InScGe2O7 (space group C2/m) was studied in PBEsol, where its onset of strong absorption (10 per μm) equals 4.267 eV, its reflectance at 589 nm equals 11.91 %, its refractive index at 589 nm equals 2.054, its extinction coefficient at 589 nm equals 0.000, its refractive index at 193 nm equals 2.132 and its extinction coefficient at 193 nm equals 0.864.
When PbS (Fm-3m) is measured, the refractive index is 4.1 (bulk). Within RS-DDH, PbS (space group Cmcm) is found to have an onset of strong absorption (10 per μm) of 2.119 eV, a reflectance at 589 nm of 40.83 %, a refractive index at 589 nm of 4.495, a refractive index at 193 nm of 1.213 and an extinction coefficient at 193 nm of 2.003.
MgGeP2 (space group I-42d) was studied in HSE06, where its onset of strong absorption (10 per μm) equals 3.061 eV, its reflectance at 589 nm equals 25.68 %, its refractive index at 589 nm equals 3.055, its extinction coefficient at 589 nm equals 0.000, its refractive index at 193 nm equals 2.132 and its extinction coefficient at 193 nm equals 2.414.
Within HSE06, CoTiCl₆ (space group R3̄) (at the lattice parameters of MnTiCl₆) is found to have an onset of strong absorption (10 per μm) of 3.214 eV, a reflectance at 589 nm of 14.86 %, a refractive index at 589 nm of 2.255, an extinction coefficient at 589 nm of 0.000, a refractive index at 193 nm of 1.601 and an extinction coefficient at 193 nm of 0.546.
Within TASK, FeSi-type RuGe is found to have an onset of strong absorption (10 per μm) of 0.404 eV, a reflectance at 589 nm of 49.71 %, a refractive index at 589 nm of 4.894, an extinction coefficient at 589 nm of 2.047, a refractive index at 193 nm of 2.671 and an extinction coefficient at 193 nm of 2.544.
Within DD-RSH-CAM, Cd₂MgWO₆ (space group P2₁/c) is found to have an onset of strong absorption (10 per μm) of 5.153 eV, a reflectance at 589 nm of 13.42 %, a refractive index at 589 nm of 2.156, an extinction coefficient at 589 nm of 0.000, a refractive index at 193 nm of 1.929 and an extinction coefficient at 193 nm of 1.758.
Experimentally, PbNb2O6 (changbaiite (trigonal), R3m) has a refractive index of 2.476 (at 589 nm, in the basal plane). Within HSE06, PbNb₂O₆ (space group Pmma) is found to have an onset of strong absorption (10 per μm) of 4.011 eV, a reflectance at 589 nm of 17.32 %, a refractive index at 589 nm of 2.426, an extinction coefficient at 589 nm of 0.000, a refractive index at 193 nm of 2.036 and an extinction coefficient at 193 nm of 1.988.
Experimentally, SO2 (Aea2) has a refractive index of 1.48 (film, at 670 nm, 85 K, two-angle laser interferometry). SO2 (space group Aea2) (-0.8% uniaxial strain along [100]) was studied in HSE06+D3, where its onset of strong absorption (10 per μm) equals 5.349 eV, its reflectance at 589 nm equals 4.823 %, its refractive index at 589 nm equals 1.563, its extinction coefficient at 589 nm equals 0.000, its refractive index at 193 nm equals 2.212 and its extinction coefficient at 193 nm equals 0.276.
Measurements on Cd2SeS (alloy, P63mc) find a refractive index of 2.35 (film, transmission). Cd2SeS (space group Pmc21) was studied in evGW0@r2SCAN, where its onset of strong absorption (10 per μm) equals 3.270 eV, its reflectance at 589 nm equals 20.24 %, its refractive index at 589 nm equals 2.615, its extinction coefficient at 589 nm equals 0.216, its refractive index at 193 nm equals 2.069 and its extinction coefficient at 193 nm equals 1.492.
RbNiO₆I (space group P312) (P = 1.5 GPa) was studied in r2SCAN, where its onset of strong absorption (10 per μm) equals 1.973 eV, its reflectance at 589 nm equals 29.20 %, its refractive index at 589 nm equals 3.093, its extinction coefficient at 589 nm equals 0.850, its refractive index at 193 nm equals 1.264 and its extinction coefficient at 193 nm equals 0.609.
Within mTASK, CaTiP2O8 (space group C2/m) (+3.6% biaxial strain in the (100) plane) is found to have an onset of strong absorption (10 per μm) of 4.072 eV, a reflectance at 589 nm of 7.711 %, a refractive index at 589 nm of 1.769, an extinction coefficient at 589 nm of 0.000, a refractive index at 193 nm of 1.566 and an extinction coefficient at 193 nm of 0.539.
KScC₂O₆ (space group R3̄) was studied in r2SCAN, where its onset of strong absorption (10 per μm) equals 5.268 eV, its reflectance at 589 nm equals 7.078 %, its refractive index at 589 nm equals 1.725, its extinction coefficient at 589 nm equals 0.000, its refractive index at 193 nm equals 1.994 and its extinction coefficient at 193 nm equals 0.949.